Computed values

r²SCAN run on Ag₂GeTe₃ (space group #44) finished: density of states within about 0.2 eV of the Fermi level = 0.186 states/eV per atom
HSE06 run on Cs₂AuCdI (space group #129), at 6 GPa (remark: doubtful) finished: density of states within about 0.2 eV of the Fermi level = 0.140 states/eV per atom
r²SCAN run on BaCaZnCd (space group #216), on the lattice of BaCaZnIn finished: density of states within about 0.2 eV of the Fermi level = 0.801 states/eV per atom, mean Fermi velocity = 4.311 10⁵ m/s, Drude plasma energy (mean over directions) = 3.866 eV, resistivity times mean free path, ρλ (mean over directions) = 17.29 10⁻¹⁶ Ω m²
HSE12s run on ZrRh (space group #62) finished: density of states within about 0.2 eV of the Fermi level = 0.321 states/eV per atom
PBEsol run on MgCeSn (space group #139), +3% biaxial strain in the (100) plane, other dimensions held finished: density of states within about 0.2 eV of the Fermi level = 3.050 states/eV per atom, spin polarisation near the Fermi level = 79.71 %, largest spin moment on one atom = 0.824 μB, energy relative to the unstrained cell = 18.17 meV/atom, mean in-plane stress, positive in tension = 3.361 GPa; vs measured: unstrained MgCeSn (Pnma): ordered moment 1.45 μB (for Ce, 2 K, neutron powder diffraction)
PBEsol run on LaFeGa₅ (space group #123) (remark: not the ground state; doubtful) finished: density of states within about 0.2 eV of the Fermi level = 0.486 states/eV per atom, shear modulus (Hill average) = 57.58 GPa, Young's modulus (Hill average) = 142.2 GPa, elastic constant C11 = 169.4 GPa, elastic constant C12 = 43.37 GPa, elastic constant C13 = 54.02 GPa
r²SCAN run on Ta2VGe6 (space group C222) finished: density of states within about 0.2 eV of the Fermi level = 0.425 states/eV per atom
PBEsol run on delta-Pd₂Al₃, +1% biaxial strain in the (11-20) plane finished: density of states within about 0.2 eV of the Fermi level = 0.235 states/eV per atom, energy relative to the unstrained cell = 2.318 meV/atom, mean in-plane stress, positive in tension = 2.410 GPa
HSE06 run on LaFeCoP₂ (space group #119) finished: density of states within about 0.2 eV of the Fermi level = 0.282 states/eV per atom, shear modulus (Hill average) = 98.55 GPa, Young's modulus (Hill average) = 240.1 GPa, elastic constant C11 = 326.4 GPa, elastic constant C12 = 69.67 GPa, elastic constant C13 = 91.58 GPa
TM run on alpha-Ti (space group #194), +3% shear strain between [11-20] and [1-100] finished: density of states within about 0.2 eV of the Fermi level = 1.061 states/eV per atom, mean Fermi velocity = 2.826 10⁵ m/s, energy relative to the unstrained cell = 3.081 meV/atom, shear stress = 1.719 GPa
r²SCAN run on Mg2Zn3Al (space group R-3m), -0.8% biaxial strain in the (0001) plane finished: density of states within about 0.2 eV of the Fermi level = 0.306 states/eV per atom, energy relative to the unstrained cell = 0.947 meV/atom, mean in-plane stress, positive in tension = -0.998 GPa
r²SCAN run on Au2SiSe3 (space group Imm2) finished: density of states within about 0.2 eV of the Fermi level = 0.213 states/eV per atom
optB88-vdW run on Y₂AsTe (space group #166), on the lattice of Y2PTe finished: density of states within about 0.2 eV of the Fermi level = 0.372 states/eV per atom, mean Fermi velocity = 6.213 10⁵ m/s
r²SCAN+SOC run on LaAuZn₂Sn (space group #107) finished: density of states within about 0.2 eV of the Fermi level = 0.387 states/eV per atom
HSE06 run on bcc Au finished: density of states within about 0.2 eV of the Fermi level = 0.238 states/eV per atom, mean Fermi velocity = 16.50 10⁵ m/s
r²SCAN+SOC run on ReGe (space group #198) finished: density of states within about 0.2 eV of the Fermi level = 0.713 states/eV per atom
LDA run on Ru₃Pt₂Ni (space group #123), +1.5% biaxial strain in the (100) plane finished: density of states within about 0.2 eV of the Fermi level = 1.334 states/eV per atom, energy relative to the unstrained cell = 10.83 meV/atom, mean in-plane stress, positive in tension = 8.309 GPa
MS-B86bl run on Hf2In2N (space group R-3m), at 8 GPa finished: density of states within about 0.2 eV of the Fermi level = 0.357 states/eV per atom
r²SCAN run on TaTiRu6 (space group P4/mmm) finished: density of states within about 0.2 eV of the Fermi level = 1.135 states/eV per atom
MS2 run on HfTi2B6 (space group P6/mmm) finished: density of states within about 0.2 eV of the Fermi level = 0.125 states/eV per atom
PBEsol run on Rh₅Pt (space group #65) finished: density of states within about 0.2 eV of the Fermi level = 1.415 states/eV per atom, shear modulus (Hill average) = 163.7 GPa, Young's modulus (Hill average) = 414.5 GPa, Poisson's ratio (Hill average) = 0.266, longitudinal speed of sound in a polycrystal = 5.996 km/s, transverse speed of sound in a polycrystal = 3.385 km/s
PBEsol run on HfRu2Si2 (space group I4/mmm), on the lattice of HfNi2Si2 finished: density of states within about 0.2 eV of the Fermi level = 0.623 states/eV per atom, Drude plasma energy (mean over directions) = 6.201 eV, Drude plasma energy (in the basal plane) = 5.672 eV, Drude plasma energy (along c) = 7.141 eV, resistivity times mean free path, ρλ (mean over directions) = 7.601 10⁻¹⁶ Ω m², resistivity times mean free path, ρλ (in the basal plane) = 8.519 10⁻¹⁶ Ω m²
HISS run on TiNiCuSi₂ (space group #119), on the lattice of ZrNiCuSi2 finished: density of states within about 0.2 eV of the Fermi level = 0.270 states/eV per atom
LDA run on LaCu₂P₂ (space group #139) finished: density of states within about 0.2 eV of the Fermi level = 0.329 states/eV per atom